First-principles data

Formula	Space group	Case	Theory	Remark	Result	measured
hexagonal Al3Zr4C6	P63/mmc	+2% strain applied along the [11-20] axis	r2SCAN	-	calculated bandgap 0.00 eV	-
rhombohedral ordered Ge0.25Si0.75	R3m	-1.5% equibiaxial strain in (0001)	GFN1-xTB (tight binding)	-	softest optical mode frequency at q = 0 (negative if unstable) 78.27 cm^-1	-
orthorhombic Cd4PbSe5	Imm2	-	PBE	-	calculated bandgap 1.18 eV	-
tetragonal perovskite barium titanate	-	-	r2SCAN	-	mean atomic volume 13.0 Å3/atom	volume = 12.81 Å³/atom (298 K, diffraction)
hcp tin	-	-	r2SCAN	-	density of states within about 0.2 eV of the Fermi energy 0.495 states/eV per atom	-
tetragonal Hf3Ca3Si2C2	P-4m2	-	PET-MAD-S 1.6 (machine-learned potential)	-	c44 54.35 GPa; polycrystalline Poisson's ratio ν (Hill average) 0.215; polycrystalline longitudinal elastic wave velocity v_l 5.447 km/s; isotropic aggregate V_S 3.282 km/s; θ_D from elastic constants 403.1 K	-
α-tin selenide	-	-	LDA	doubtful: it includes the strain energy of another functional's geometry	E_form -0.41 eV atom⁻¹	formation enthalpy = -21.5 kcal/mol, or -0.466 eV/atom (298 K)
orthorhombic NbTa2VO8	Imm2	-	optB88-vdW	doubtful: it includes the strain energy of another functional's geometry	E_form -2.91 eV atom⁻¹	-
rhombohedral In2Sc3Y2N7	R3m	+0.5% equibiaxial strain in (0001)	PET-OMat-S+D3(BJ) (machine-learned potential)	-	strain energy 0.790 meV/atom; average in-plane stress (tensile positive) 2.002 GPa	-
rhombohedral ordered Ge0.125Si0.875	R3	-3% equibiaxial strain in (0001)	PBEsol	-	lattice parameter along the a axis 9.131 Å; c 5.854 Å; calculated density 3.173 g cm⁻³; mean NN distance 2.340 Å; shortest Ge–neighbor distance in the first coordination shell 2.380 Å; d_max from Ge to its first coordination shell 2.395 Å	-
tetragonal Ni9Pt2Fe	P4/mmm	-	PBE	-	net spin moment 0.79 μ_B/atom	-
orthorhombic CoWSi	Amm2	+0.8% strain applied along the [010] axis	PBE	-	mean atomic volume 12.4 Å3/atom	-
MgZn2O3	Imm2	+1.6% biaxial strain in the (001) plane	rigid-ion Morse (force field)	-	mean atomic volume 11.9 Å3/atom	-
orthorhombic Zn3SSe2	Cmc21	-3% equibiaxial strain in (100)	HSE06@PBE	-	calculated bandgap 2.77 eV	-
monoclinic ordered Sn0.5Ge0.5Se0.5Te0.5	Pm	uniaxial strain ∥ [010]: +1.6%, transverse dimensions constant	GLLB-SC	-	calculated bandgap 0.83 eV	-
trigonal ordered PbGe2.5Si2.5	P3m1	-	MACE-MPA-0 (machine-learned potential)	without LO-TO splitting	maximum zone-center phonon frequency (no LO-TO splitting) 390 cm^-1	-